DFT results

At the PBEsol level, LaO8V2Y (I-4m2) shows a unit cell dimension a of 7.272 Å, a unit-cell parameter c of 6.370 Å, a density of 4.513 g cm⁻³, a ⟨dNN⟩ of 1.823 Å, a shortest O–neighbor distance in the first coordination shell of 1.710 Å and a maximum first-shell bond length around oxygen of 1.716 Å.
According to r2SCAN, MoRu9 (P-6m2) has a unit cell dimension a of 2.715 Å, a unit-cell parameter c of 21.46 Å, a density of 12.19 g cm⁻³ and a ⟨dNN⟩ of 2.647 Å.
At the PBE level, Ag5F6Li (P-3m1) shows a unit cell dimension a of 3.142 Å, a unit-cell parameter c of 19.40 Å, a density of 6.608 g cm⁻³, a ⟨dNN⟩ of 2.400 Å, a shortest Ag–neighbor distance in the first coordination shell of 2.494 Å and a maximum first-shell bond length around silver of 2.524 Å.
At the PBEsol level, Al2AsP (P-4m2) (ordering with P-4m2 symmetry, 67% of pairs unlike) shows a unit cell dimension a of 3.943 Å, a unit-cell parameter c of 16.72 Å, a density of 3.063 g cm⁻³ and a ⟨dNN⟩ of 2.401 Å.
At the PBEsol level, Al (under 4 GPa pressure) shows a unit cell dimension a of 3.955 Å, a density of 2.898 g cm⁻³, a ⟨dNN⟩ of 2.796 Å, a shortest Al–neighbor distance in the first coordination shell of 2.796 Å, a maximum first-shell bond length around aluminum of 2.796 Å and a (V − V0)/V0 of -4.298 %. In experiments on Al (Fm-3m) at ambient pressure, the density is 2.7 g/cm³ (cast). In experiments on Al (fcc, Fm-3m) at ambient pressure, a = 4.049 Å (powder XRD).
According to PBEsol, GeSiTi2 (P-6m2) (-1.6% (0001) biaxial strain) has a unit cell dimension a of 3.420 Å, a unit-cell parameter c of 6.587 Å, a density of 4.888 g cm⁻³, a ⟨dNN⟩ of 2.559 Å, a shortest Ti–neighbor distance in the first coordination shell of 2.547 Å and a maximum first-shell bond length around titanium of 2.595 Å.
According to PBE+D3(BJ), TiPd4AlI2 (Imm2) has a unit cell dimension a of 3.852 Å, a cell parameter along the b axis of 4.053 Å, a unit-cell parameter c of 20.49 Å, a density of 7.831 g cm⁻³, a ⟨dNN⟩ of 2.649 Å and a shortest Pd–neighbor distance in the first coordination shell of 2.523 Å.
At the PBEsol level, FeSb (Cmcm) (+1% (001) biaxial strain) shows a unit cell dimension a of 4.005 Å, a cell parameter along the b axis of 6.880 Å, a unit-cell parameter c of 4.943 Å, a density of 8.661 g cm⁻³, a ⟨dNN⟩ of 2.542 Å and a shortest Fe–neighbor distance in the first coordination shell of 2.472 Å. In the lab, unstrained FeSb (hexagonal, P63/mmc) shows a density of 8.05 g/cm³ (X-ray diffraction).
According to PBE, Nb3N5 (Cmcm) has a unit cell dimension a of 3.887 Å, a cell parameter along the b axis of 10.32 Å, a unit-cell parameter c of 10.34 Å, a density of 5.584 g cm⁻³, a ⟨dNN⟩ of 1.992 Å and a shortest N–neighbor distance in the first coordination shell of 1.940 Å.
According to rev-vdW-DF2, CdO6Sn5 (Cmm2) has a unit cell dimension a of 5.434 Å, a cell parameter along the b axis of 16.15 Å, a unit-cell parameter c of 4.744 Å, a density of 6.396 g cm⁻³ and a ⟨dNN⟩ of 2.206 Å.
According to PBE, AsTe (Fm-3m) has a unit cell dimension a of 5.935 Å, a density of 6.435 g cm⁻³ and a ⟨dNN⟩ of 2.967 Å.
At the r2SCAN level, La3N3O4Ta2 (I-4m2) (-0.75% uniaxial deformation along [110]) shows a unit cell dimension a of 4.035 Å, a unit-cell parameter c of 20.78 Å, a density of 8.682 g cm⁻³, a ⟨dNN⟩ of 2.172 Å, a shortest O–neighbor distance in the first coordination shell of 2.024 Å and a maximum first-shell bond length around oxygen of 2.327 Å.
At the r2SCAN level, B3CoNi2 (Amm2) shows a unit cell dimension a of 8.906 Å, a cell parameter along the b axis of 2.902 Å, a unit-cell parameter c of 7.243 Å, a density of 7.406 g cm⁻³ and a ⟨dNN⟩ of 1.929 Å.
According to LDA, Ir4CoCu4Al7 (Cmm2) has a unit cell dimension a of 5.037 Å, a cell parameter along the b axis of 7.924 Å, a unit-cell parameter c of 10.31 Å, a density of 10.26 g cm⁻³, a ⟨dNN⟩ of 2.512 Å and a shortest Al–neighbor distance in the first coordination shell of 2.502 Å.
According to rev-vdW-DF2, BN (P-6m2) (-1.5% uniaxial deformation along [11-20]) has a unit cell dimension a of 2.508 Å, a unit-cell parameter c of 6.474 Å, a density of 2.360 g cm⁻³, a ⟨dNN⟩ of 1.437 Å, a shortest B–neighbor distance in the first coordination shell of 1.437 Å and a maximum first-shell bond length around boron of 1.449 Å. In the lab, unstrained BN (zincblende, F-43m) shows a density of 3.49 g/cm³ (ceramic, sintered compact). In the lab, unstrained BN (α, hexagonal, P-6m2) shows a = 2.504, c = 6.661 Å.
At the PBE level, Al7Co2Cu3Ru2 (P4mm) (under 12 GPa pressure) shows a unit cell dimension a of 2.904 Å, a unit-cell parameter c of 20.10 Å, a density of 6.853 g cm⁻³, a ⟨dNN⟩ of 2.485 Å, a shortest Al–neighbor distance in the first coordination shell of 2.419 Å and a maximum first-shell bond length around aluminum of 2.948 Å.
According to LDA, C3Hf2Pb3Sn2 (R3m) has a unit cell dimension a of 3.454 Å, a unit-cell parameter c of 59.05 Å, a density of 10.23 g cm⁻³, a ⟨dNN⟩ of 2.379 Å, a shortest Pb–neighbor distance in the first coordination shell of 2.192 Å and a maximum first-shell bond length around lead of 2.246 Å.
According to PBEsol, Mg6N2PSb (P4/mmm) (-2.4% uniaxial deformation along [110]) has a unit cell dimension a of 4.201 Å, a unit-cell parameter c of 8.551 Å, a density of 3.595 g cm⁻³, a ⟨dNN⟩ of 2.270 Å, a shortest Sb–neighbor distance in the first coordination shell of 2.930 Å and a maximum first-shell bond length around antimony of 3.067 Å.
At the PBE+U level, F7K2V (Pmmn) shows a unit cell dimension a of 5.728 Å, a cell parameter along the b axis of 5.770 Å and a unit-cell parameter c of 9.975 Å.
According to PBE+D3(BJ), GaInSSe (P-3m1) (+3.6% (0001) biaxial strain) has a unit cell dimension a of 3.936 Å, a unit-cell parameter c of 15.76 Å, a density of 4.642 g cm⁻³, a ⟨dNN⟩ of 2.544 Å, a shortest In–neighbor distance in the first coordination shell of 2.631 Å and a maximum first-shell bond length around indium of 2.637 Å.
According to rev-vdW-DF2, BP (Fmm2) has a unit cell dimension a of 3.214 Å, a cell parameter along the b axis of 7.346 Å, a unit-cell parameter c of 5.552 Å, a density of 2.118 g cm⁻³ and a ⟨dNN⟩ of 1.852 Å. Experiment gives BP (sphalerite, F-43m) a density of 2.97 g/cm³ (theoretical (X-ray) density).
At the PBE level, Al6CaCo2Ga3 (P6/mmm) shows a unit cell dimension a of 7.952 Å and a unit-cell parameter c of 3.801 Å.
According to PBE+U, Ba2CoTl2O6 (Cm) has a unit cell dimension a of 5.543 Å, a cell parameter along the b axis of 23.55 Å, a unit-cell parameter c of 3.918 Å and a lattice angle β of the conventional cell of 134.3 °.
According to PBE, Ge2Ni3PdSi2 (Pm) has a unit cell dimension a of 5.409 Å, a cell parameter along the b axis of 3.436 Å, a unit-cell parameter c of 5.910 Å, a density of 7.314 g cm⁻³, a ⟨dNN⟩ of 2.349 Å and a lattice angle β of the conventional cell of 90.29 °.